Calculated properties

[HISS] Sc2CuSe (scandium copper selenide) (Cmcm): density of states within about 0.2 eV of the Fermi energy = 0.386 states/eV per atom
[r2SCAN meta-GGA] RbCuO (I4/mmm), Cd substituting for Cu, 1 in 12: ΔE_sub = 1.2 eV
[r2SCAN meta-GGA] Rb4K2Fe2O5 (rubidium potassium iron oxide) (Cm), indium substitutional on iron (site 1 of 2), on 1 of 4 sublattice sites: cell spin magnetic moment = 5 μB, largest atomic spin magnetic moment = 3.486 μB
[r2SCAN meta-GGA] BaSr2Si3O9 (R3m) (remark: doubtful: two programs disagree under PBEsol): hole conductivity effective mass (directional harmonic mean) = 1.583 mₑ
[r2SCAN meta-GGA] Hf3Zr2C2N3 (Cm), Cl substituting for C (next to 3 Hf and 3 Zr), 1 in 6: a-axis length = 5.697 Å, unit-cell edge length b = 3.289 Å, lattice constant c = 13.49 Å, average distance from the dopant site to its 6 nearest neighbors = 2.584 Å, per-atom volume change ΔV/V0 = 2.870 %
[r2SCAN meta-GGA] TiRu3RhAl3 intermetallic (P4mm), (110) facet, d_slab = 10.6 Å: electron work function = 4.7 eV
[PBEsol+DMFT] Co2AuCu3Sn6 intermetallic (P312), iron substitutional on cobalt (next to 2 Cu and 6 Sn), on 1 of 6 sublattice sites: largest local d moment surviving at long times in the paramagnet = 1.145 μB, max. d-shell μ_inst = 1.949 μB
[HSE06 hybrid DFT] AgAl5 intermetallic (P-3m1), (10-10) facet, d_slab = 9.9 Å: calculated bandgap energy = 0.0 eV
[SevenNet-l3i5 (machine-learned potential)] Ag2SiSe3 (Cmc21): bulk modulus B = 42 GPa
[r2SCAN meta-GGA] Zr2VCu3 intermetallic (R-3m): net magnetization = 0.2 μB/atom
[rVV10] In8TeS2Se5 (P3m1), Cl substituting for S (site 1 of 2), 1 in 6: ΔE_sub = 0.3 eV
[r2SCAN meta-GGA] TaPd2 intermetallic (Immm), cobalt substitutional on palladium, on 1 of 18 sublattice sites: a-axis length = 2.900 Å, unit-cell edge length b = 3.780 Å, lattice constant c = 8.439 Å, average distance from the dopant site to its 12 nearest neighbors = 2.761 Å, per-atom volume change ΔV/V0 = -0.753 %
[SevenNet-l3i5 (machine-learned potential)] Rh2Zn4GeSi (P-6m2), Au substituting for Rh (next to 3 Ge and 8 Zn), 1 in 8: ΔE_sub = 1.4 eV
[HSE06 hybrid DFT] Fe2CoPd3 intermetallic (P4/mmm), (101) facet, d_slab = 10.3 Å: calculated bandgap energy = 0.0 eV
[rVV10] Sn3Ge2S2Se8 (P-3m1): a-axis length = 3.840 Å, lattice constant c = 29.11 Å
[PET-OMat-S (machine-learned potential)] LaYBi2 (R-3m), (11-20) surface, 9.1 Å film: specific surface energy = 0.8 J/m²
[r2SCAN meta-GGA] Ti2SiWC4 (Cm): density of states within about 0.4 eV of the Fermi energy = 0.279 states/eV per atom
[r2SCAN meta-GGA] ferroelectric LiNbO3 (R3c): volume = 11 Å³ per atom; vs experiment: volume 10.62 Å³/atom (diffraction)
[r2SCAN meta-GGA] Zr4InC2Se (P-6m2), neutral Zr vacancy (site 2 of 2), 32-atom cell, from the pure elements: defect formation energy = 5.4 eV
[WC] Mg2Au9 intermetallic (C2/m), (001) facet, d_slab = 18.7 Å (remark: doubtful: it includes the strain energy of another functional's geometry): specific surface energy = 1.5 J/m²
[DFT-LDA] LaRhSi2 (lanthanum rhodium silicide) (P21/m), (100) facet, d_slab = 8.8 Å: electron work function = 3.0 eV
[HISS] SrCa4S5 (C2/m), (100) surface, 11.6 Å film: calculated lowest direct band-gap energy E_dir = 2.541 eV
[HSE06 hybrid DFT] NaCdVO4 (Cmcm), S substituting for O (2-fold site), 1 in 16: ΔE_sub = 2.3 eV
[r2SCAN meta-GGA] L12 TaRh3, lithium substitutional on rhodium, on 1 of 24 sublattice sites: a-axis length = 3.861 Å, average distance from the dopant site to its 12 nearest neighbors = 2.727 Å, per-atom volume change ΔV/V0 = -0.217 %
[optB86b-vdW] Pb6SSe2Te3 (P3m1), neutral vacancy on the lead sublattice (site 4 of 6), relative to the pure elements, supercell of 36 atoms (remark: doubtful: it includes the strain energy of another functional's geometry): defect formation energy = 2.2 eV
[r²SCAN-L] K2SnSeTe (P21/m): hole conductivity effective mass (directional harmonic mean) = 0.504 mₑ
[r2SCAN meta-GGA] SrCaAl4O8 (strontium calcium aluminum oxide) (Imm2), nitrogen substitutional on oxygen (site 1 of 3), on 1 of 24 sublattice sites: cell spin magnetic moment = 1 μB, largest atomic spin magnetic moment = 0.639 μB
[DFT (PBEsol)] PuMn2Si2 (plutonium manganese silicide) (I4/mmm), (100) facet, d_slab = 5.7 Å (remark: doubtful): average nearest-neighbour interatomic distance = 2.424 Å, extent of the slab's atomic coordinates along the surface normal = 3.795 Å, shortest interatomic distance d_min = 2.282 Å
[r²SCAN+SOC] ZrRuNiIn intermetallic (F-43m), vanadium substitutional on zirconium, on 1 of 8 sublattice sites: density of states within about 0.4 eV of the Fermi energy = 0.702 states/eV per atom
[revPBE0] Rb2CuF5 (rubidium copper fluoride) (P4/mmm): calculated E_gap (HOMO-LUMO) = 4.331 eV, largest atomic spin magnetic moment = 1.191 μB
[DFT (PBEsol)] La4Y4Sc (I4/mmm): single-crystal elastic constant C33 = 56.99 GPa, single-crystal elastic constant C44 = 30.65 GPa, Poisson's ratio (Hill) = 0.266, longitudinal wave speed cL in a polycrystal = 3.383 km/s, polycrystalline transverse sound velocity = 1.911 km/s, elastic Debye temperature θD = 199.8 K
[HSE06 hybrid DFT] MgZn3O4 (magnesium zinc oxide) (Pmc21), nitrogen substitutional on oxygen (site 1 of 4), dopant: N, 6.25% (remark: doubtful): calculated largest Eg near the Fermi energy = 1.875 eV; vs experiment: MgZn3O4 (alloy, P63mc): band gap 3.83 eV (film, optical absorption)